We ran LDA on Te replacing S (Te_S) (site 6 of 7) in Ag4CdGe2S7 (space group Cc) (1 in 14) and found that its computed widest gap near the Fermi level is 0.550 eV and its computed gap between filled and empty levels is 0.550 eV.

We ran PBEsol on Ir substituting for Co (site 2 of 3) in NbMoCo4 (space group P-6m2) (1 in 24) and found that its spin polarisation near the Fermi level is -2.76 %, its net spin moment of the cell is 4.203 μB and its largest spin moment on one atom is 0.380 μB.

When the (001) face of VSiO3 (space group C2/c) (9.9 Å film) is calculated with HSE03 (remark: not the ground state), the net magnetic moment is 0.5 μB/atom.

We ran HSE12 on the (001) face of BaIr4Ge6 (space group I-42m) (9.0 Å film) and found that its density of states within about 0.2 eV of the Fermi level is 0.263 states/eV per atom.

We ran r2SCAN on Zn replacing Ga (Zn_Ga) (site 4 of 6) in Ga6N3P2As (space group Pm) (1 in 12) and found that its density of states within about 0.4 eV of the Fermi level is 0.073 states/eV per atom.

We ran r2SCAN on a neutral vacancy on the Ba sublattice (v_Ba) in Ba2VN3 (space group Cmcm) (36-atom cell, from the pure elements) and found that its formation energy is 4.7 eV.

When VW (space group Fd-3m) is calculated with HISS, the computed band gap is 0.0 eV.

When the (100) face of CaMg2Zn9 (space group C2/m) (12.7 Å film) is calculated with HSEsol, the density of states within about 0.2 eV of the Fermi level is 0.263 states/eV per atom.

We ran PET-MAD-S 1.6 (machine-learned potential) on Au2ZnAt4 (space group I-42m) (remark: without LO-TO splitting) and found that its highest zone-center phonon frequency is 153 cm-1.

When a (10-10) thin film of FeB2 (about 10 Å thick, with Mn for the outermost Fe) is calculated with LDA (remark: doubtful), the work function is 4.9 eV.

We ran HSE06 on the (100) surface of Pb3CdS4 (space group Imm2) (8.1 Å film) and found that its computed smallest direct gap is 2.310 eV.

We ran vdW-DF on CrMoFe (space group Cmmm) and found that its net magnetic moment is 0.6 μB/atom.

When Ca4Ag4Te4I3Cl (space group Cm) is calculated with SevenNet-l3i5+D3(BJ) (machine-learned potential) (remark: doubtful: the cell and its end members may not have kept one structure), the energy of mixing from CaAgTeI and CaAgTeCl in the R-3m structure is 9.996 meV/atom.

When the (11-20) face of BeHgS2 (space group R3m) (9.3 Å film) is calculated with r2SCAN, the surface energy is 0.1 J/m2.

When the (100) face of TiVO4 (space group Pmma) (7.6 Å film) is calculated with MACE-MPA-0 (machine-learned potential), the surface energy is 0.5 J/m2.

We ran r2SCAN on the (10-11) surface of IrCo (space group R-3m) (9.1 Å film) (remark: doubtful: the cells may differ in a second way, such as a distortion that only some of them made, so their differences needn't come from the stated change) and found that its net magnetic moment is 1.1 μB/atom.

When the (001) surface of MgFeF4 (space group C2/c) (3.6 Å film) is calculated with r²SCAN+rVV10, the ionization energy is 5.5 eV.

We ran PBEsol on the (100) face of Ti3Pt3Ge2Si (space group Imm2) (8.3 Å film) and found that its ionization energy is 4.3 eV.

We ran MACE-MPA-0 (machine-learned potential) on a neutral vacancy on the Cu sublattice (V_Cu) (site 2 of 4) in Pt2AuCu9 (space group P4/mmm) (48-atom cell, from the pure elements) and found that its formation energy is 1.2 eV.

We ran PET-OMat-S+D3(BJ) (machine-learned potential) on ordered GaTe0.5Se0.5 (space group Pnma) (remark: without LO-TO splitting) and found that its highest zone-center phonon frequency is 287 cm-1.

We ran PBEsol on Hf3Pd2Al3 (space group P-62m) and found that its computed band gap is 0.0 eV.

We ran HSE06 on Al replacing Pt (Al_Pt) (site 2 of 2) in RhPt4Cu7 (space group P-3m1) (25% Al) and found that its density of states within about 0.4 eV of the Fermi level is 0.394 states/eV per atom.

We ran HSE06 on the (11-20) face of hexagonal close-packed Sn (8.4 Å film) (remark: doubtful: it includes the strain energy of another functional's geometry) and found that its surface energy is 0.4 J/m2. When Sn (I41/amd) is measured, the mean surface energy is 0.673 J/m² (at melting point, in vacuum, zero creep).

When ZrTiSe2Te2 (space group P2/m) is calculated with rVV10, the formation energy is -1.0 eV/atom.

We ran r2SCAN on the (101) face of NbRu5Si4 (space group P4/mmm) (8.6 Å film) and found that its work function is 4.2 eV.

We ran r²SCAN-L on Ta2MoWN2 (space group P4mm) and found that its density of states within about 0.4 eV of the Fermi level is 0.240 states/eV per atom.

When CrAu2 (space group I4/mmm) is calculated with OFR2, the density of states within about 0.4 eV of the Fermi level is 0.610 states/eV per atom and the largest spin moment on one atom is 3.625 μB.

When the (10-11) surface of Mg6PtAg2 (space group P-3m1) (3.7 Å film) is calculated with mBEEF (remark: doubtful), the work function is 3.4 eV.

When Se replacing Li (Se_Li) in Li2O (space group Fm-3m) (1 in 16) is calculated with BEEF-vdW, the computed widest gap near the Fermi level is 2.494 eV and the computed gap between filled and empty levels is 0.106 eV. Experimentally, undoped Li2O (Fm-3m) has an optical gap of 6.6 eV (optical absorption).

When the (010) face of ordered Sn0.5Ge0.5Te (space group Cm) (4.3 Å film) is calculated with HISS, the computed smallest direct gap is 1.125 eV.

When Ta replacing Mo (Ta_Mo) in a sheet of MgTeMoO6 (1 in 4) is calculated with PBEsol (remark: doubtful), the electron affinity is 7.7 eV.

We ran HSE06 on Li replacing Au (Li_Au) in CaY2Au2CuIn3 (space group Cm) (1 in 6) and found that its substitution energy is 1.5 eV.